Calculated properties

Formula & Space group & System & Method & Remark & Formation energy from the elements [eV per atom] & experiment \\
\hline
monoclinic Cu₃AgCd₂Si₂S₄Te₄ & C2, No. 5 & - & PBEsol+D3(BJ) & doubtful: it includes the strain energy of another functional's geometry & -0.25 & - \\
rhombohedral HfCr₃C₂N₂ & R-3m, No. 166 & - & PET-OMat-S (machine-learned potential) & not the ground state & -0.35 & - \\
cubic ordered Mg₀.₂₅Zn₀.₇₅Po & P-43m, No. 215 & - & BEEF-vdW & - & -0.34 & - \\
tetragonal Cu₂CoHfSe₄ & I-42m, No. 121 & - & r2SCAN & - & -0.62 & - \\
trigonal Ru₄Cu₅Al₃ & P3m1, No. 156 & - & SOGGA & doubtful: it includes the strain energy of another functional's geometry & -0.09 & - \\
AlPO4 & P6422 & - & WC & doubtful: it includes the strain energy of another functional's geometry & -2.61 & AlPO4 (phase not stated): formation enthalpy -1733.8 kJ/mol (single crystal, 298 K) \\
Sc6Sn2S & P-3m1 & - & HSE06 & doubtful: it includes the strain energy of another functional's geometry & -0.80 & - \\
tetragonal HfGe₂ (hafnium digermanide) & I4/mmm, No. 139 & - & HSE06 & doubtful: it includes the strain energy of another functional's geometry & -0.25 & - \\
BaTl2MoWO8 & R3m & - & HSE06 & - & -2.07 & - \\
rhombohedral CdIn₂SiO₆ & R3, No. 146 & R3-type order, 62% pairs of dissimilar atoms & HSE06 & - & -1.78 & - \\
RuAsTe & P21 & - & PET-OMat-S (machine-learned potential) & - & -0.32 & - \\
TiCo3Al5 & Imm2 & - & SevenNet-l3i5 (machine-learned potential) & doubtful: it relaxed to a cell whose proportions differ from the given one's by over 8% & -0.34 & - \\
monoclinic CBr₃F₃Ge & C2/m, No. 12 & - & rVV10 & - & -1.20 & - \\
CuCdAlSe3 & Cm & - & MS2 & - & -0.60 & - \\
Pb3Si3C8 & R3m & - & MACE-MPA-0 (machine-learned potential) & doubtful: it relaxed to a cell whose proportions differ from the given one's by over 8% & 0.96 & - \\
rhombohedral W₅Al₂CN₂ & R-3m, No. 166 & - & HSE06 & doubtful: it includes the strain energy of another functional's geometry & 0.09 & - \\
hexagonal La₆CoSn₂ & P-62m, No. 189 & - & PBEsol & - & -0.45 & - \\
triclinic ordered Zr₀.₅Ti₁.₅B & P1, No. 1 & P1-type order, 46% pairs of dissimilar atoms & HSE06 & doubtful: it includes the strain energy of another functional's geometry & -0.53 & - \\
monoclinic Sn₃PtSSe₇ & Cm, No. 8 & - & mBEEF & doubtful: it includes the strain energy of another functional's geometry & -0.33 & - \\
tetragonal Mg₆OsS₆O₂ & I4/mmm, No. 139 & - & TM & - & -1.34 & - \\
monoclinic MnCd₂Bi₃S₆ & C2/m, No. 12 & - & AM05 & not the ground state; doubtful: it includes the strain energy of another functional's geometry & -0.23 & - \\
hexagonal BiTe (bismuth monotelluride) & P6₃/mmc, No. 194 & - & r2SCAN & - & -0.02 & BiTe (P-3m1): formation enthalpy -34 kJ/mol (298 K, EMF of concentration cells) \\
cubic Fe₃Ge & Fm-3m, No. 225 & FM state & mBEEF & doubtful & -0.14 & - \\
cubic Hf₃Rh & Pm-3n, No. 223 & - & BLYP & - & -0.34 & - \\
monoclinic Al₄NP₂Sb & Pm, No. 6 & - & PET-MAD-S 1.6 (machine-learned potential) & - & -0.48 & - \\
orthorhombic CuCo₂Sn₂ & Pmma, No. 51 & - & r2SCAN & doubtful: it includes the strain energy of another functional's geometry & 0.03 & - \\
tetragonal Ag₂CuRu₂ & I4/mmm, No. 139 & - & PBEsol & - & 0.24 & - \\
Zr4Ti4Ag3Au & I4mm & - & AM05 & doubtful: it includes the strain energy of another functional's geometry & -0.15 & - \\
In3Al3S2Te4 & Cm & - & MACE-MPA-0+D3(BJ) (machine-learned potential) & - & -0.38 & - \\
ScMnPt2 & P4/mmm & - & SevenNet-0 (machine-learned potential) & - & -0.84 & - \\
trigonal RuIr₂Si₂ & P-3m1, No. 164 & - & RPA@r²SCAN & doubtful: it includes the strain energy of another functional's geometry & -0.48 & - \\
hexagonal TaZnPd₆ & P-6m2, No. 187 & - & PBEsol & - & -0.43 & - \\